Calculated properties

We ran PET-MAD-S 1.6 (machine-learned potential) on ZnTiF6 in Fm-3m and found that its isotropic shear modulus μ (Hill approximation) is 35.71 GPa, its Young's modulus (Voigt–Reuss–Hill average) is 94.50 GPa, its elastic stiffness constant C11 is 197.5 GPa, its elastic stiffness constant C12 is 34.98 GPa, its elastic stiffness constant C44 is 19.06 GPa and its Hill-averaged Poisson ratio is 0.323. We ran HSE06 on BaPtTe (barium platinum telluride) in #109 (remark: doubtful: the gap is so narrow that the bands may be crossed or inverted) and found that its calculated E_g^dir is 0.125 eV. When the Y-Zr compound YZr3 in #25 is calculated with PBEsol, the B_0 is 79 GPa. We ran HSE06 on AgCuGa2O4 (silver copper gallium oxide) in #187 and found that its unit-cell parameter a is 2.989 Å, its length of lattice vector c is 11.90 Å, its density is 6.761 g/cm^3, its average nearest-neighbor distance is 1.954 Å, its shortest Ga–X distance (X in the first shell) is 1.994 Å and its first-shell Ga bond distance (max.) is 1.995 Å. When NaIrSe2 (sodium iridium selenide) in #164 is calculated with r2SCAN, the unit-cell parameter a is 3.820 Å, the length of lattice vector c is 6.495 Å, the density is 7.549 g/cm^3 and the average nearest-neighbor distance is 2.642 Å. We ran r2SCAN+D3(BJ) on In5AlP4As2 in #156 and found that its formation energy per atom is -0.39 eV/atom. When the Hf-Al compound HfAl5 in #65 is calculated with vdW-DF3-opt2, the calculated E_gap is 0.00 eV. We ran rVV10 on Mo4Se7S in Cm and found that its volume is 21.5 Å^3/atom. We ran PBEsol on HgZnSe2 (mercury zinc selenide) in #8 (under 4 GPa) (remark: without LO-TO splitting) and found that its highest Γ-point phonon frequency is 242 cm⁻¹. When Ra2YMoO6 (radium yttrium molybdenum oxide) in #225 (ε_biax = +0.75% in the (001) plane) is calculated with PET-MAD-S 1.6 (machine-learned potential), the lowest Γ-point phonon frequency excluding acoustic modes (imaginary reported as negative) is 83.45 cm⁻¹. When Y3GaAlN5 in R3m is calculated with PET-OMat-S (machine-learned potential), the formation energy per atom is -1.13 eV/atom. When MgPb3Sn2Se6 (magnesium lead tin selenide) in #12 (under 4 GPa) is calculated with r2SCAN, the calculated E_g^dir is 0.194 eV. When EuCuCoP2 (europium copper cobalt phosphide) in #119 is calculated with PBEsol, the B_0 is 124 GPa. When hcp ruthenium metal in #194 is calculated with PET-MAD-S 1.6 (machine-learned potential), the lowest Γ-point phonon frequency excluding acoustic modes (imaginary reported as negative) is 187.3 cm⁻¹. When the W-Rh compound WRh in #123 is calculated with LDA, the N(E) within ~0.2 eV of E_F is 0.462 states/eV per atom, the avg. Fermi velocity v_F is 7.823 10⁵ m/s, the directionally averaged bare plasma frequency is 7.427 eV, the Drude ħω_p (ab-plane component) is 7.646 eV, the ω_p ∥ c is 6.967 eV and the product of resistivity and electron mean free path, averaged over directions is 7.443 10⁻¹⁶ Ω m². When GaAl2N3 (gallium aluminum nitride) in #156 (under 4.5 GPa) is calculated with mBEEF, the volume is 10.4 Å^3/atom. We ran evGW@r2SCAN on h-BN in P63/mmc and found that its calculated E_g^dir is 7.205 eV. In the lab, BN (hexagonal (layered), P63/mmc) shows a smallest direct gap of 6.42 eV (film, 300 K, photocurrent excitation spectroscopy). When VPSe in #71 is calculated with PBEsol (remark: without LO-TO splitting), the highest Γ-point phonon frequency is 451 cm⁻¹. When Rb2ZrClI3Br2 in Cm is calculated with PBEsol, the B_0 is 10 GPa. When In5GaAs2Sb4 in P3m1 is calculated with HISS+SOC (remark: doubtful: the gap is so narrow that the bands may be crossed or inverted), the calculated E_g^dir is 0.089 eV. When Ba2LaNbO6 (barium lanthanum niobium oxide) in #12 (+2% strain along the [010] axis, no transverse cell relaxation) is calculated with r2SCAN, the lowest Γ-point phonon frequency excluding acoustic modes (imaginary reported as negative) is 49.14 cm⁻¹, the relative permittivity ε_r (electronic contribution, averaged over directions) is 4.474 and the direction-averaged n(0) is 2.115. When Sn3SSeTe in Cm (on the lattice of Ge3SSeTe) is calculated with HSE06, the calculated E_gap is 0.00 eV. We ran HSE12s on α-B in R-3m and found that its volume is 7.1 Å^3/atom. Experimentally, it has a volume of 7.32 Å³/atom (diffraction). We ran r2SCAN on the Zr-Pd-Zn compound Zr3PdZn2 in #123 and found that its B_0 is 123 GPa. We ran PET-OMat-S (machine-learned potential) on Ag2CaSiSSe3 in Cm (remark: without LO-TO splitting) and found that its highest Γ-point phonon frequency is 460 cm⁻¹. We ran HISS on the Ca-Rh-Al compound CaRhAl in #189 and found that its calculated E_gap is 0.00 eV. When the Na-Pd compound Na2Pd3 in #71 is calculated with HSE06, the formation energy per atom is -0.10 eV/atom. When BaCu2HfS4 in I222 (-1.2% uniaxial strain along [100]) is calculated with PBEsol, the volume is 22.6 Å^3/atom. We ran LDA on ZrSSe in #11 and found that its lowest Γ-point phonon frequency excluding acoustic modes (imaginary reported as negative) is 71.04 cm⁻¹. When the Nb-Pd compound NbPd2 in #71 is calculated with OFR2, the volume is 15.3 Å^3/atom. When SnGe (tin germanide) in #12 (under 2 GPa) is calculated with PBEsol, the volume is 27.5 Å^3/atom. When rhombohedral sodium azide is calculated with MS2 (remark: doubtful: it includes the strain energy of another functional's geometry), the formation energy per atom is 0.00 eV/atom. When it is measured, the formation enthalpy is 21.7 kJ/mol (298.15 K).